Calculated properties

Be3CdS2Se2 (R3m), on the lattice of Be3ZnS2Se2 by DFT (PBEsol) (remark: without LO-TO splitting) -> highest phonon wavenumber at q = 0 (without LO–TO splitting) 659 cm⁻¹
orthorhombic TiMnSn2O8 (Immm, #71) by DFT (PBEsol) -> S-wave velocity of the polycrystalline material 4.053 km s⁻¹, elastic-constant Debye temperature T_D 606.8 K
tetragonal Si7C (P-4m2, #115), -0.5% biaxial strain in the (001) plane by MS1 (remark: doubtful: the gap is so narrow that the bands may be crossed or inverted) -> theoretical minimum vertical band gap 0.106 eV
β-PbO2 (P42/mnm), -1.5% uniaxial strain along [100] by DFT-LDA (remark: doubtful: the cells may differ in a second way, such as a distortion that only some of them made, so their differences needn't come from the stated change) -> elastic strain energy -0.755 meV atom⁻¹, σ (uniaxial, tension positive) -0.495 GPa
tetragonal AuCu2In (I-4m2, #119) by PET-OMat-S (machine-learned potential) -> atomic volume 15.8 Å³ per atom
trigonal CaBeAsH (P3m1, #156), on the lattice of SrBeAsH by HLE16 -> theoretical minimum vertical band gap 2.442 eV
rhombohedral Pb5S2Se3 (R3m, #160) by r2SCAN+SOC -> E_f -0.41 eV atom⁻¹
tetragonal AcCuOTe (P4/nmm, #129) by r2SCAN+D4 -> static ε_r 16.6
YO (P63/mmc) by HSE06 hybrid DFT -> density of states within about 0.2 eV of the Fermi energy 0.296 states/eV per atom
BaCd2AgZn (I4mm) by DFT (PBEsol) -> lowest Γ-point phonon frequency excluding acoustic modes (imaginary reported as negative) 65.71 cm⁻¹
hexagonal TiNiGa (P-62m, #189) by AM05 -> density of states within about 0.2 eV of the Fermi energy 0.639 states/eV per atom
tetragonal AgBO2 (I-42d, #122) by DFT (PBEsol) -> average electron effective mass 0.49 m_e
orthorhombic Ca3S2Se (Immm, #71) by PET-OMAD-S (machine-learned potential) -> bulk modulus B_0 56 GPa
monoclinic Y5Pb2O12 (C2/m, #12), on the lattice of Y5Ge2O12 by DFT (PBEsol) (remark: without LO-TO splitting) -> highest phonon wavenumber at q = 0 (without LO–TO splitting) 724 cm⁻¹
hexagonal SrCuGe (P63/mmc, #194) by M06-SX -> density of states within about 0.2 eV of the Fermi energy 0.317 states/eV per atom
A15 Mo3Si (Pm-3n) by r2SCAN meta-GGA -> lattice parameter a 4.883 Å, ρ_calc 9.014 g/cm^3, mean NN distance 2.513 Å, average bond length from Mo to its 14 closest atoms 2.837 Å [lab value: a = 4.89 Å, density = 8.9 g/cm³ (A15)]